## NaIn₃P₂Te₂ [No. 115], (001)-plane biaxial strain: -1%
DFT-PBEsol results
cell volume per atom: 30.6 Å³ per atom

## MgGeO₃ [No. 12]
RS-DDH results
calculated E_gap: 5.89 eV
experimental value: MgGeO3 (Pbca): optical gap 5.68 eV (polycrystal, 295 K, diffuse reflectance)

## InCl₃ [No. 148], at 3 GPa
r2SCAN+D3(BJ) results
cell volume per atom: 23.4 Å³ per atom

## Cd₂Hg₂SeS₂Te [No. 6], uniaxial [010] strain of +1%
Stillinger-Weber (force field) results
softest optical mode frequency at q = 0 (negative if unstable): 51.80 cm-1

## Y₃ZnIn₂ [No. 123]
DFT (r2SCAN) results
cell volume per atom: 25.1 Å³ per atom

## 2H-CuAlO₂
DFT (LDA) results
remark: doubtful: it includes the strain energy of another functional's geometry
ΔE_f: -2.37 eV atom⁻¹

## Y2Ni2Te [P-6m2]
DFT (LDA) results
cell volume per atom: 20.8 Å³ per atom

## RuIr₃ [No. 47]
BEEF-vdW results
density of states N(E) averaged over approximately E_F ± 0.2 eV: 1.021 states/eV per atom

## Li₂AlRhO₄ [No. 10]
DFT-PBEsol results
K_0: 140 GPa

## zinc-blende ZnS [No. 216], (110)-plane biaxial strain: +1.6%
hybrid DFT (HSE06) results
calculated direct band gap: 3.115 eV
strain-induced change in total energy: 3.993 meV atom⁻¹
mean in-plane stress (negative in compression): 2.220 GPa
experimental value: unstrained ZnS (cubic, F-43m): band gap 3.68 eV (298 K)

## CoNi₂Ga [No. 123]
HSEsol results
calculated E_gap: 0.00 eV

## Co7Al [Fm-3m], +1.5% uniaxial strain along [001]
hybrid DFT (HSE06) results
softest optical mode frequency at q = 0 (negative if unstable): 136.2 cm-1

## YRhGe₃ [No. 107]
hybrid DFT (HSE06) results
cell volume per atom: 18.7 Å³ per atom

## SrCaPb2TeS3 [Pm]
PET-OMat-S (machine-learned potential) results
cell volume per atom: 29.1 Å³ per atom

## Tl₂PbI₄ [No. 12]
AM05 results
cell volume per atom: 43.6 Å³ per atom

## Ru₃Cu₂Al₅ [No. 123]
DFT-PBEsol results
density of states N(E) averaged over approximately E_F ± 0.2 eV: 0.514 states/eV per atom
isotropic shear modulus μ (Hill approximation): 94.70 GPa
aggregate Young's modulus Y (VRH): 240.7 GPa
C11: 272.8 GPa
C12: 138.1 GPa
C13: 124.0 GPa

## HgTl₂ClF [No. 119]
hybrid DFT (HSE06) results
calculated E_gap: 2.42 eV

## Ca₂CoPt₃ [No. 12]
DFT-PBEsol results
density of states N(E) averaged over approximately E_F ± 0.4 eV: 0.785 states/eV per atom
isotropic shear modulus μ (Hill approximation): 66.10 GPa
aggregate Young's modulus Y (VRH): 170.7 GPa
largest on-site spin moment: 1.387 μ_B
polycrystalline Poisson's ratio ν (Hill average): 0.291
v_L (polycrystal): 4.408 km/s

## Ca4Pt [Pm-3m], on the lattice of Ca4Ni
DFT (r2SCAN) results
mean nearest-neighbour distance: 3.021 Å
mean bond length between the Pt site and its 6 nearest neighbours: 2.789 Å

## Hg2C2P3N [P21]
rVV10 results
remark: doubtful
average electron effective mass: 0.41 mₑ

## RbLiCd₃O₄ [No. 8]
DFT (r2SCAN) results
ΔE_f: -1.38 eV atom⁻¹

## Sn₃NO₄F₃ [No. 146], at 5 GPa
hybrid DFT (HSE06) results
softest optical mode frequency at q = 0 (negative if unstable): 46.79 cm-1

## ZrWSn₂Se₄S₄ [No. 2]
r2SCAN+D3(BJ)-ATM results
ΔE_f: -0.74 eV atom⁻¹

## BaNiF6 [R-3m], -1% uniaxial strain along [1-100]
r2SCAN0 results
calculated E_gap: 4.93 eV